Computed values

formula  space group  system  theory  remark  result  expt.
Rb2HgSnTe4  I-42m  Ca-on-Rb substitution (Ca_Rb), 1 of 8 replaced  DFT (PBEsol)  doubtful  energy of substitution -0.58 eV  -
CaIrO3  -  (001) film, about 10 Å thick  DFT (PBEsol)  -  workfunction 4.51 eV  -
Sr2SnO4 (strontium orthostannate)  P4_2/ncm  Pb-on-Sr substitution (Pb_Sr), 1 of 8 replaced  HSE06 hybrid DFT  -  computed max. energy gap near EF 3.698 eV; computed ε(lowest unoccupied) − ε(highest occupied) 3.698 eV  undoped Sr2SnO4 (Cmce): optical gap = 4.6 eV (roughly, at an unstated temperature, by optical absorption)
AgInBi  F-43m  neutral Ag on the In site (Ag_In), 24-site supercell, all Δμ = 0 relative to the elemental phases  HSE06 hybrid DFT  doubtful: it includes the strain energy of another functional's geometry  E_form 0.13 eV  -